DFT results

r2SCAN+rVV10 run on W0.872Hf0.128S2 (R3m), random alloy (remark: The semilocal gap was 0.10 eV narrower at other k-points than at the end members' valleys, so the gap is too wide by about that) finished: cell volume per atom = 18.4 Å^3/atom
r2SCAN+rVV10 run on RaPb2I6 (C2/m) finished: cell volume per atom = 46.5 Å^3/atom
r²SCAN run on strontium acetylide-II (C2/c) finished: cell volume per atom = 19.3 Å^3/atom; vs experimental value: volume 19.25 Å³/atom (diffraction)
r²SCAN run on InTa0.1Nb0.9O4 (P2/c), random-alloy phase finished: cell volume per atom = 12.1 Å^3/atom
r²SCAN run on Cr0.75Ni0.25Si (P213), random-alloy phase finished: cell volume per atom = 11.9 Å^3/atom
r²SCAN run on Ni3Sn(PO4)4 (Pm) finished: cell volume per atom = 10.9 Å^3/atom
r2SCAN+rVV10 run on BaSr3Ni (I4mm) finished: cell volume per atom = 45.0 Å^3/atom
r²SCAN run on DyCuAs2 (P4/nmm) finished: cell volume per atom = 18.6 Å^3/atom; vs experimental value: volume 18.57 Å³/atom (295 K, diffraction)
r²SCAN run on Zr5Pd9P7 (Amm2) finished: cell volume per atom = 15.7 Å^3/atom; vs experimental value: volume 15.57 Å³/atom (diffraction)
r²SCAN run on barium disilicate (Pnma) finished: cell volume per atom = 15.1 Å^3/atom; vs experimental value: volume 15.05 Å³/atom (diffraction)
r²SCAN run on α-molybdenum digermanide finished: cell volume per atom = 15.7 Å^3/atom; vs experimental value: volume 15.65 Å³/atom (diffraction)
r2SCAN+U run on Ni2.167Mn0.833V2O8 (Cmce), random-alloy phase finished: cell volume per atom = 11.0 Å^3/atom